First-principles data

According to PBE+D3(BJ), Se2TaTe2W [P3m1] ((0001) plane strained biaxially by +1.5%) has a V/N of 23.0 Å³ per atom.

According to PBE+D3(BJ), ordered Ga0.625Al0.375Se0.75S0.25 [P3m1] ((0001) plane strained biaxially by -1%) has a strain component in the direction normal to (0001) of 0.552 %.

According to revPBE, Na4O4Pt [I4/m] has a density of states within about 0.2 eV of the Fermi energy of 1.051 states/eV per atom.

According to DFT-PBEsol, Fe2PdPt [Cmmm] (at 2 gigapascals) has a maximum distance from Fe to its first-shell neighbors of 2.673 angstrom and a volumetric change of -0.922 %.

At the DFT-r2SCAN level, LiCu5 [P6/mmm] shows a D_calc of 6.665 g/cm^3, an average nearest-neighbour interatomic distance of 2.484 angstrom, an a of 4.823 angstrom, a cell parameter along the c axis of 4.016 angstrom and a mean distance d_avg of the 18 nearest atoms from the Li site of 3.020 angstrom.

At the PET-OMat-S (machine-learned potential) level, C15 Co2Ti shows a V/N of 12.2 Å³ per atom. As measured, it has a volume of 12.55 Å³/atom (diffraction).

According to r2SCAN+D3(BJ), In2SbAs [Pmm2] has a calculated electronic band gap of 0.00 eV. In the lab, InAs0.50Sb0.50 (alloy, zinc blende, F-43m) shows a band gap of 0.11 eV (film, 5 K, magneto-infrared transmission).

According to DFT-PBEsol, Zn6SeTe5 [P3m1] (+1% uniaxial strain along [1-100]) has an a of 4.262 angstrom, a cell parameter along the c axis of 20.85 angstrom, a D_calc of 5.654 g/cm^3, an average nearest-neighbour interatomic distance of 2.582 angstrom, a minimum distance from Te to its nearest neighbors of 2.614 angstrom and a maximum distance from Te to its first-shell neighbors of 2.638 angstrom.